DFT (r2SCAN) predicts that In1 Ir4 Ti5 [P4/mmm] has a mean atomic volume of 15.8 Å³ per atom.
r²SCAN+rVV10 predicts that Cl6 Cs4 Ra1 [R-3c] has a mean atomic volume of 39.2 Å³ per atom.
Experimentally, Ca5Au3 (I4/mcm) has a volume of 27.83 Å³/atom (diffraction). DFT (r2SCAN) predicts that Ca5Au3 [P63/mcm] has a mean atomic volume of 27.9 Å³ per atom.
r²SCAN+rVV10 predicts that Cl8 Cs3 K4 Rb1 [R-3m] has a mean atomic volume of 34.8 Å³ per atom.